Computed values

At the PBE0 level, orthorhombic tridymite (SiO2) (space group C2221) shows a calculated minimum direct band gap of 8.015 eV. As measured, SiO2 (P42/mnm) has an optical gap of 8.75 eV (single crystal, 290 K, optical absorption threshold).
According to revPBE, Li3In (space group Fm-3m) has a lowest q = 0 optical phonon frequency ν_opt (minus sign if imaginary) of 206.8 1/cm.
At the vdW-DF level, Ga4AsSb3 (space group Amm2) (Amm2 ordering, 42% unlike pairs) (remark: doubtful: it includes the strain energy of another functional's geometry) shows a total-energy difference E − E(ordered Pmm2) of 3.996 meV atom⁻¹.
According to DFT (r2SCAN), Li3FeB3O7 (space group P-1) has a maximum atom-resolved spin moment of 3.630 Bohr magnetons.
According to DFT (r2SCAN), GeSi5N8 (space group I-4) (under biaxial strain of +1% in the (110) plane) has a strain-induced change in total energy of 3.256 meV atom⁻¹ and an average of the two in-plane principal stresses (tension taken as positive) of 5.586 GPa.
According to PBE+D2, alpha-NaOH has a calculated minimum direct band gap of 2.816 eV.
According to AM05, FeB-type TiSi (uniaxial strain ε = +1.6% along [010]) has a mean atomic volume of 14.6 Å³/atom.
According to RPBE, a 2D sheet of SnGeS2 (with the lattice vectors of SnGeSe2) (remark: doubtful) has an electron affinity χ of 3.49 eV.